With HSE06 hybrid DFT, we obtain for CaLuON (No. 123) a calculated least direct gap of 1.79 eV, a density of 7.46 g/cm³ and an energy above competing phases of 86 meV/atom.

With HSE06 hybrid DFT, we obtain for Ba2BiNbO6 (R-3) a calculated least direct gap of 3.18 eV. When Ba2BiNbO6 (double perovskite, R-3) is measured, the smallest direct gap is 3.24 eV (film, UV-vis transmission and reflection).

With HSE06 hybrid DFT, we obtain for SnCl₄ (tin tetrachloride) (No. 215) a calculated least direct gap of 4.11 eV.

Calculations on defect chalcopyrite CdGa2Se4 (I-4) with r2SCAN+D4 yield a calculated least direct gap of 1.99 eV. As measured, it has a smallest direct gap of 2.5 eV (photoconductivity).

With HSE06 hybrid DFT, we obtain for LaCdSbO (No. 129) a calculated least direct gap of 1.45 eV.

Calculations on Cs₂Pt₃Te₄ (No. 69) with r2SCAN+rVV10 yield a calculated least direct gap of 1.28 eV.

With HSE06 hybrid DFT, we obtain for CuAuS (Cmme) a calculated least direct gap of 1.10 eV.

Calculations on SnGeO₃ (No. 148) with HSE06 hybrid DFT yield a calculated least direct gap of 3.94 eV.

Calculations on InGa₂AsP₂ (No. 44) with HSE06 hybrid DFT yield a calculated least direct gap of 1.60 eV.

With HSE06 hybrid DFT, we obtain for Sn2SiN4 (Fd-3m) a calculated least direct gap of 2.93 eV, a density of 6.78 g/cm³ and an energy above competing phases of 406 meV/atom.

Calculations on NaBeP (No. 129) with HSE06 hybrid DFT yield a calculated least direct gap of 2.29 eV, a density of 2.22 g/cm³ and an energy above competing phases of 16 meV/atom.

Calculations on KSbO₂ (No. 15) with HSE06 hybrid DFT yield a calculated least direct gap of 3.06 eV, a density of 4.10 g/cm³ and an energy above competing phases of -34 meV/atom.